[TPSS] HgZnS2 [Cm], Br substituting for S (site 3 of 6), 1 in 18 (remark: doubtful: it includes the strain energy of another functional's geometry): substitution energy = 0.52 eV
[DFT (PBEsol)] IrCoGeSi (100) surface [P21, No. 4], 18.4 Å thick film: work function = 4.65 eV
[DFT (PBEsol)] NbW (001) surface [P21/m, No. 11], 21.2 Å thick film: work function = 3.78 eV
[DFT (r2SCAN)] hcp Y (10-10) surface [P63/mmc, No. 194], 12.5 Å thick film: work function = 3.38 eV; vs experimental value: Y (hcp, P63/mmc): work function = 3.1 eV (polycrystal)
[PBE+D3(BJ)] CdZnTe2 [I-42d], (110) surface, 11.1 Å film: surface energy = 0.41 J/m2
[PBE+D3(BJ)] Ga4Se2STe3 [Cm, No. 8]: volume = 23.9 Å³/atom
[DFT (PBEsol)] AgIn [C2/m, No. 12]: density of states within about 0.2 eV of the Fermi level = 0.334 states/eV per atom, mean Fermi velocity = 11.84 10⁵ m/s
[DFT (PBEsol)] Hf2GeSiO8 [I-4m2], neutral Hf vacancy (site 1 of 2), 36-atom cell, from the pure elements (remark: doubtful: the cell, or its vacuum, may be too small for this result): defect formation energy = 18.67 eV
[DFT (LDA)] Hf2ZrAl [Pmm2, No. 25], substitutional Ti on the Al site (Ti_{Al}), 25% Ti substitution: density of states within about 0.4 eV of the Fermi level = 0.992 states/eV per atom
[RPBE] Si: volume = 21.0 Å³/atom; vs experimental value: volume = 20.02 Å³/atom (300 K, diffraction)
[DFT (r2SCAN)] InGaAsSb [Pmm2, No. 25]: computed gap between filled and empty levels = 0.000 eV
[DFT (PBE)] YHfCoNi (010) surface [Pmc21, No. 26], 5.1 Å thick film: surface energy = 1.42 J/m2